Computed values

AgTi4SnC2 (P-6m2) by mBEEF → ΔE_f -0.66 eV atom⁻¹
zinc blende SrO by SevenNet-0 (machine-learned potential) → ΔE_f -2.64 eV atom⁻¹ [experimental value: SrO (Fm-3m): formation enthalpy -592 kJ/mol, or -3.068 eV/atom (298 K, Kubaschewski thermochemical tables)]
tetragonal LiZn2InO4 (I-42m, #121) by r²SCAN → ΔE_f -1.74 eV atom⁻¹
cubic TaNi4Ga (F-43m, #216) by PET-OMat-S (machine-learned potential) → ΔE_f -0.24 eV atom⁻¹